First-principles data

Within LAK, AcCsSeTe in #160 is found to have a formation energy of -1.9 eV per atom.
Within PBEsol+DMFT, VCrRu2 in P4/mmm is found to have a calculated band gap of 0.0 eV.
ZnIn2GeN4 in I-42m was studied in r2SCAN meta-GGA, where its formation energy equals -0.2 eV per atom.
Within HSE06 hybrid DFT, plumbous oxide in #186 is found to have a calculated smallest direct gap of 2.826 eV. Experiment gives PbO (P4/nmm) a smallest direct gap of 2.84 eV (300 K, optical absorption).